Crystal & Space group & System & observed & Method & Remark & Result \\
\hline
AuLa2LiO2Te2 & No. 115 & - & - & TM & doubtful & electron effective mass m* 0.29 m₀ \\
GaAlNp & No. 191 & P6/mmm site ordering, fraction of unlike pairs = 40% & - & DFT-HSE06 & - & electronic DOS in a window of about ±0.4 eV centered on the Fermi energy 0.524 states/eV per atom; electron spin polarization in an energy window around E_F 18.15 %; largest local magnetic moment (spin contribution) 3.737 μ_B \\
TaCo5 & C2/m & - & - & r2SCAN+rVV10 & - & atomic volume 11.6 A^3/atom \\
Ga2ScBaO6 & No. 148 & - & - & SCAN & - & electronic DOS in a window of about ±0.2 eV centered on the Fermi energy 1.297 states/eV per atom \\
Al3Ni2CoRu2 & No. 160 & uniaxially strained by +3% along [1-100], zero transverse strain & - & DFT-PBEsol & - & mean NN distance 2.496 Å; shortest bond length from Ru to its first coordination sphere 2.467 Å; first-shell Ru bond distance (max.) 2.950 Å \\
Sr2HfSnO6 & C2/m & - & - & MACE-MPA-0 (machine-learned potential) & - & softest optical mode frequency at q = 0 (negative if unstable) 74.26 1/cm \\
ZnPbMg2Te4 & No. 6 & - & - & DFT-HSE06 & - & average distance from the Pb site to its 4 nearest neighbors 3.081 Å \\
cubic PbCsBr3 & - & -0.5% axial strain in the [110] direction & unstrained PbCsBr3 (Pm-3m): volume = 40.45 Å³/atom (diffraction) & SCAN & - & atomic volume 41.4 A^3/atom \\
La2BaO4 & No. 63 & +0.75% axial strain in the [100] direction & - & vdW-DF-C09 & - & calculated band gap 2.54 eV \\
Ni5Pd & No. 12 & NM calculation & - & SOGGA & doubtful: it includes the strain energy of another functional's geometry & E − E(FM start) 59.42 meV per Ni atom \\
Sb4Te3 & No. 166 & - & - & r2SCAN+rVV10 & - & formation energy from the elements -0.09 eV per atom \\
Pb3Be3S2Se4 & Cm & +1.5% uniaxial strain along [010], other dimensions held & - & TASK & - & harmonic mean of the directional hole effective masses 0.746 m₀ \\
Mg2Sc2Pt3 & R-3m & - & - & RPA@r2SCAN & - & formation energy from the elements -1.01 eV per atom \\
rutile-type RuO2 & - & under +4.5% shear between [100] and [001] & - & PBEsol+DMFT & - & maximum long-time d-shell magnetic moment in the paramagnetic phase 0.684 μ_B; highest instantaneous on-site magnetic moment of the d electrons 1.674 μ_B; quasiparticle mass enhancement 1/Z 1.698 \\
Ga3Al3S6TeSe2 & No. 8 & (001) in-plane biaxial strain of +3% & - & r2SCAN+rVV10 & - & harmonic mean of the directional hole effective masses 0.861 m₀ \\
TaW4Ru4 & I4/mmm & - & - & SevenNet-0 (machine-learned potential) & - & formation energy from the elements -0.17 eV per atom \\
MnK2GeF6 & No. 148 & - & - & DFT-r2SCAN & - & magnetic moment 0.50 μB/atom \\
LuGe3 & No. 63 & - & - & GAM & doubtful: it relaxed to a cell whose proportions differ from the given one's by over 8% & electronic DOS in a window of about ±0.2 eV centered on the Fermi energy 0.366 states/eV per atom \\
Ni3Pt & No. 139 & NM calculation & - & DFT-r2SCAN & - & lattice parameter along the a axis 3.621 Å; lattice parameter c 7.148 Å; D_calc 13.15 g cm⁻³; mean NN distance 2.544 Å \\
Al2CoRh & No. 123 & P4/mmm site ordering, fraction of unlike pairs = 67% & - & DFT-PBEsol & - & formation energy from the elements -0.84 eV per atom \\
Al2In3P3Sb2 & No. 44 & - & - & r2SCAN+D3(BJ) & doubtful: it includes the strain energy of another functional's geometry & formation energy from the elements -0.32 eV per atom \\
N-Nb2O5 & C2/m & -2% biaxial strain in the (001) plane & unstrained Nb2O5 (phase not stated): band gap = 3.4 eV (approximate) & DFT-HSE06 & - & calculated band gap 3.34 eV \\
FeCs2F6 & No. 164 & ferromagnetic (10-10) planes stacked antiferromagnetically & - & DFT-HSE06 & - & largest local magnetic moment (spin contribution) 3.597 μ_B \\
Sr2Zn4GeSi3 & P-4m2 & +2% biaxial strain in the (001) plane & - & OFR2 & - & electronic DOS in a window of about ±0.2 eV centered on the Fermi energy 0.241 states/eV per atom; E_strain 6.155 meV/atom; ⟨σ_∥⟩ (tension positive) 2.486 GPa \\
In3Al5As3Sb5 & R3m & on the lattice of Ga3Al5As3Sb5 & - & r2SCAN0+SOC & - & calculated band gap 1.24 eV \\
GaAl3Co4 & No. 123 & under 10 GPa & - & SevenNet-0 (machine-learned potential) & - & atomic volume 11.2 A^3/atom \\
AlIr7 & No. 225 & - & - & PET-MAD-S 1.6 (machine-learned potential) & - & atomic volume 14.1 A^3/atom \\
GaCo4 & No. 87 & - & - & MACE-MPA-0 (machine-learned potential) & - & stiffness matrix element C44 112.0 GPa; Hill-averaged Poisson ratio 0.321; longitudinal sound velocity v_l (polycrystalline) 5.468 km/s; shear sound speed (polycrystalline) 2.809 km/s; Debye temperature derived from elastic moduli 415.5 K \\
Ni3Pt7 & No. 12 & NM calculation & - & DFT-r2SCAN & - & lattice parameter along the a axis 13.79 Å; b 3.838 Å; lattice parameter c 5.407 Å; D_calc 18.32 g cm⁻³; mean NN distance 2.641 Å \\
In3MgSr2 & No. 8 & - & - & DFT-HSE06 & - & atomic volume 30.3 A^3/atom \\
TiCo2Ce2GeH2 & No. 99 & - & - & SevenNet-l3i5 (machine-learned potential) & - & atomic volume 15.0 A^3/atom \\
ZrNaPO5 & No. 15 & - & - & mBJ & - & median of the optical transition energies 11.66 eV \\